DFT results

With DFT-PBEsol, we obtain for the manganese cobalt germanide MnCo₂Ge [Fm3̄m] a mean atomic volume of 11 Å3/atom. Calculations on the gallium aluminum nitride GaAl₂N₃ [P3m1] with PET-MAD-S 1.6+D3(BJ) (machine-learned potential) yield a mean atomic volume of 11 Å3/atom. With DFT (r2SCAN), we obtain for Pb3STe2 [I4/mmm] a mean atomic volume of 32 Å3/atom. Calculations on MnZnOTe [P3m1] with DFT-PBE yield a mean atomic volume of 21 Å3/atom. With DFT-PBEsol, we obtain for karrooite (MgTi₂O₅) (under 5 GPa pressure) a mean atomic volume of 11 Å3/atom. As measured, MgTi2O5 (Cmcm) at ambient pressure has a volume of 11.37 Å³/atom (diffraction). Calculations on Zn4Te3S [P-43m] (-2.4% biaxial strain in the (001) plane) with DFT-PBEsol yield a mean atomic volume of 25 Å3/atom. Calculations on diamond-cubic Ge [Fd3̄m] with DFT-PBE yield a mean atomic volume of 24 Å3/atom. When it is measured, the volume is 22.63 Å³/atom (298 K, diffraction). With PBE+D3(BJ), we obtain for the yttrium chloride YCl₃ [C2/m] a mean atomic volume of 30 Å3/atom. Experimentally, YCl3 (C2/m) has a volume of 31.05 Å³/atom (diffraction).